Simulation summary

MoW₆ (space group No. 69) by EAM (force field) => mean atomic volume 15.8 A^3/atom
zincblende gallium(III) phosphide (space group No. 216) by PET-OMAD-S (machine-learned potential) => mean atomic volume 20.1 A^3/atom; vs lab value: volume = 20.24 Å³/atom (diffraction)